formula & space group & case & functional & remark & volume [Å³/atom] & expt. \\
\hline
Li2BeSiO4 & Pc & +1.5% uniaxial strain along [010] & optB88-vdW & doubtful: the cell isn't fully relaxed & 9.1 & unstrained Li2BeSiO4 (Pc): volume 8.88 Å³/atom (diffraction) \\
LiSiNO & Pca21 & - & PET-OMAD-S (machine-learned potential) & - & 9.8 & - \\
SnZnS2 & P-6m2 & - & rVV10 & - & 27.8 & - \\
Tl$_2$VCS & P-6m2 & spin polarisation off & SCAN & - & 19.6 & - \\
zinc-blende InSb & F-43m & +2.4% uniaxial strain along [111] & DFT-PBE & - & 37.0 & unstrained InSb (F-43m): volume 34.12 Å³/atom (diffraction) \\
anti-Ruddlesden–Popper Ca$_4$As$_2$O & I4/mmm & +2% [001] uniaxial strain & MACE-MPA-0 (machine-learned potential) & - & 23.5 & - \\
ordered Cd$_{0.8}$Hg$_{0.2}$S$_{0.4}$Te$_{0.6}$ & Cm & under biaxial strain of -2% in the (100) plane & DFT-PBE & - & 31.4 & - \\
ordered GaP$_{0.5}$Sb$_{0.5}$ & P-4m2 & - & PBE+D3(BJ) & - & 24.5 & - \\